First-principles data

Within mTASK, a nanosheet of InYSe3 (R3m) (1 layer thick) is found to have a theoretical minimum direct band gap of 1.550 eV. Within DFT (PBEsol), InCaCsBr6 (P312) is found to have a theoretical minimum direct band gap of 2.900 eV. Within HSE06 hybrid DFT, a sheet of SnAt2 (P63mc) (2 layers) is found to have a theoretical minimum direct band gap of 2.028 eV and a reciprocal of the direction-averaged inverse hole effective mass of 1.037 mₑ. Within DFT (PBEsol), a (010)-oriented slab of BiScS2 (thickness ≈ 7 Å, indexed as {11-20} in the underlying hexagonal cell, La substituted for the outermost Sc) (remark: doubtful: the gap is so narrow that the bands may be crossed or inverted) is found to have a theoretical minimum direct band gap of 0.275 eV. A sheet of Mo2S3Te (P2/m) (3 layers) was studied in r2SCAN+D3(BJ)+SOC, where its theoretical minimum direct band gap equals 1.388 eV. the Ag2GeSTe2 (010) surface (Cmc21) (7.3 Å thick film) was studied in HSE12s, where its theoretical minimum direct band gap equals 1.526 eV. The (110) surface of LiCaCoH6 (F-43m) (7.1 Å film) was studied in DFT-LDA, where its theoretical minimum direct band gap equals 1.763 eV. Within HSE06 hybrid DFT, La5P4As (Immm) (remark: doubtful: the gap is so narrow that the bands may be crossed or inverted) is found to have a theoretical minimum direct band gap of 0.474 eV. Within rVV10, a nanosheet of BiSbSeTe2 (Cm) (1 layer thick) is found to have a theoretical minimum direct band gap of 0.913 eV. the alpha-yttrium fluorosulfide (100) surface (9.3 Å thick film) was studied in HSE06 hybrid DFT, where its theoretical minimum direct band gap equals 2.980 eV. the SnPbSSe (11-20) surface (R3m) (8.4 Å thick film) was studied in HSE06 hybrid DFT (remark: doubtful: the cells may differ in a second way, such as a distortion that only some of them made, so their differences needn't come from the stated change), where its theoretical minimum direct band gap equals 1.558 eV. the rubidium calcium chloride (101) surface (P4/mbm) (6.5 Å thick film) was studied in HSE12, where its theoretical minimum direct band gap equals 5.982 eV. BiY2SbO8 (Cmmm) was studied in HSE06 hybrid DFT, where its theoretical minimum direct band gap equals 2.115 eV. Within TASK, ordered Cd0.5Hg0.5Te (Pnma) is found to have a theoretical minimum direct band gap of 1.066 eV. The (110) surface of SrCaHgP2 (Cmc21) (12.3 Å film) was studied in sX-LDA, where its theoretical minimum direct band gap equals 0.998 eV. Within HSE06 hybrid DFT, ordered Mg0.5Hg0.5S (Pna21) is found to have a theoretical minimum direct band gap of 2.364 eV. Within N12-SX, the LaSrAsS (11-20) surface (R3m) (6.5 Å thick film) is found to have a theoretical minimum direct band gap of 1.001 eV. In the lab, bulk Li2CdSiS4 (Pmn21) shows a band gap of 3.76 eV. The (100) surface of Li2CdSiS4 (I-4) (8.4 Å film) was studied in HISS, where its theoretical minimum direct band gap equals 4.184 eV. the In4HgP4S (11-20) surface (R3m) (8.3 Å thick film) was studied in HSE06 hybrid DFT, where its theoretical minimum direct band gap equals 2.025 eV. the Zn2HgS2Te (100) surface (Imm2) (6.0 Å thick film) was studied in HISS+SOC, where its theoretical minimum direct band gap equals 2.796 eV. Within HSE06 hybrid DFT, the calcium magnesium tungstate (010) surface (P21/c) (8.3 Å thick film) is found to have a theoretical minimum direct band gap of 3.585 eV. the TiBa2S3Se (010) surface (Immm) (4.9 Å thick film) was studied in HSE06 hybrid DFT, where its theoretical minimum direct band gap equals 2.300 eV. Within HSE06 hybrid DFT, the Al2In3AsSb4 (100) surface (I-4m2) (8.9 Å thick film) is found to have a theoretical minimum direct band gap of 1.069 eV. Within HSE06 hybrid DFT, the (100) surface of Pb3S2Se (Immm) (8.4 Å film) is found to have a theoretical minimum direct band gap of 1.954 eV. Within HSE06 hybrid DFT, the MgSrGe (001) surface (Pnma) (16.9 Å thick film) is found to have a theoretical minimum direct band gap of 0.264 eV. the SnCs2BrI3 (100) surface (Immm) (14.4 Å thick film) was studied in r2SCAN meta-GGA, where its theoretical minimum direct band gap equals 1.482 eV. the Cd3Mg2Se2Te3 (010) surface (Imm2) (4.5 Å thick film) was studied in HSE06 hybrid DFT, where its theoretical minimum direct band gap equals 2.751 eV. A nanosheet of Ga3TeSeS (Cm) (1 layer thick) was studied in PBEsol+D3(BJ), where its theoretical minimum direct band gap equals 1.411 eV. Within HSE06 hybrid DFT, ordered Cd0.5Hg0.5S (R-3m) is found to have a theoretical minimum direct band gap of 1.715 eV. A nanosheet of Hf3S4Se2 (P31m) (number of layers: 2) was studied in HSE06+D3, where its theoretical minimum direct band gap equals 2.386 eV. The (010) surface of BiVO4 (Pbcn) (11.9 Å film) was studied in rMS-RPBEl, where its theoretical minimum direct band gap equals 2.928 eV. Within HSE06 hybrid DFT, the strontium peroxide (100) surface (Immm) (6.3 Å thick film) is found to have a theoretical minimum direct band gap of 3.067 eV.